DFT (PBEsol) run on Ba3Zn2P4 in C2/m, (010) surface, 8.6 Å film finished: surface energy σ = 0.77 J/m²
rev-vdW-DF2 run on PdPtGe2S8 in C2/m finished: V/N = 19.1 Å³ per atom
HSEsol run on ThRuSi3 in I4mm, neutral Ru-on-Th antisite, 25-atom cell finished: N(E) within ~0.4 eV of E_F = 0.279 states/eV per atom
DFT (PBEsol) run on MoAlN₂ in P3m1, #156, (112̄0) face, 7.5 Å thick layer finished: N(E) within ~0.2 eV of E_F = 0.215 states/eV per atom
DFT (PBEsol) run on ScRu₂Bi, (110) slab, ~9 Å thick finished: cell length a = 4.544 Å, b-axis length = 6.427 Å, average nearest-neighbor distance = 2.689 Å, thickness excluding van der Waals radii = 7.204 Å
HSE12 run on HfO2 in Pmn21, (100) surface, 8.5 Å film finished: calculated min. direct gap = 4.883 eV [expt.: bulk HfO2 (monoclinic, P21/c): smallest direct gap = 5.61 eV (powder, 300 K, diffuse reflectance)]
hybrid DFT (HSE06) run on MgHfPt₂Bi₂ in I4̄2d, #122, (110) face, 4.6 Å thick layer finished: IP = 4.14 eV
DFT (PBEsol) run on SrMgAg, (100) slab, roughly 9 angstroms thick, using the ordered phase's crystallographic axes finished: cell length a = 4.527 Å, b-axis length = 8.052 Å, average nearest-neighbor distance = 2.958 Å, thickness excluding van der Waals radii = 6.786 Å
optPBE-vdW run on TiRhAs in Pnma, Zr substituting for Ti, 12.5% Zr (remark: doubtful: the average over energy may be far from the value at the Fermi level itself, and can even change the other way) finished: N(E) within ~0.4 eV of E_F = 0.471 states/eV per atom
r²SCAN+rVV10 run on NbIrCo₄ in F4̄3m, #216, neutral N interstitial, 24-atom supercell, elemental reference states (remark: doubtful: it includes the strain energy of another functional's geometry) finished: formation energy E_f = 1.20 eV
DFT (r2SCAN) run on Ba₃SiO₅ in I4/mcm, #140, substitutional Li impurity at the Si site, 1/4 substitution finished: cell length a = 7.222 Å, unit-cell parameter c = 11.59 Å, average distance from the impurity site to the 4 nearest atoms = 1.859 Å, relative change in volume per atom = 0.619 %
DFT (PBEsol) run on Mg₂Cr₂O₇ in C2/m, #12, (110) face, 9.9 Å thick layer finished: surface energy σ = 0.63 J/m²
DFT (r2SCAN) run on AuAg₂ in Fddd, #70, substitutional Cu impurity at the Au site, 1/8 substitution finished: energy of substitution = 0.54 eV
r²SCANh run on KNa₂Au₃As₂ in R3̄m, #166 (remark: doubtful) finished: calculated band gap = 0.82 eV
vdW-DF2 run on Li₆BiSb in C2/m, #12 (remark: doubtful: it includes the strain energy of another functional's geometry) finished: formation energy per atom = -0.63 eV per atom
DFT-LDA run on GaAlB2P4 in Cm, neutral P-on-Ga antisite, 32-atom cell, from the pure elements (remark: doubtful: it includes the strain energy of another functional's geometry) finished: formation energy E_f = 1.75 eV
HISS run on KLaFe₂O₆ in P4/mmm, #123, neutral vacancy on the La sublattice, 40 atoms per supercell (remark: doubtful) finished: net spin magnetisation per cell = 29 μB
rMGGAC run on Y₃GaN in Pm3̄m, #221, neutral vacancy on the Y sublattice, 40 atoms per supercell finished: N(E) within ~0.4 eV of E_F = 0.346 states/eV per atom
DFT (r2SCAN) run on AuCu3-type YTl3 in Pm-3m finished: N(E) within ~0.4 eV of E_F = 0.449 states/eV per atom
PET-MAD-S 1.6 (machine-learned potential) run on B₃NPAs in Cm, #8 (remark: without LO-TO splitting) finished: highest Γ-point phonon frequency = 1031 cm^-1
r²SCAN+SOC run on ordered HfTa₀.₂₅Nb₀.₇₅N in I4mm, #107 finished: formation energy per atom = -1.23 eV per atom
DFT (r2SCAN) run on MoPt₄ in I4/mmm, #139, (110) face, 3.9 Å thick layer finished: average nearest-neighbor distance = 2.633 Å, separation of the film's two opposite outermost atomic planes = 1.882 Å, min. internuclear distance = 2.526 Å
DFT (PBEsol) run on Sc₆PAs₅ in C2/m, #12, (010) face, 5.7 Å thick layer finished: work function φ = 4.29 eV
GLLB-SC run on ZnCd2Te3 in Cmc21 finished: hole effective mass (harmonic mean over directions) = 0.242 m_e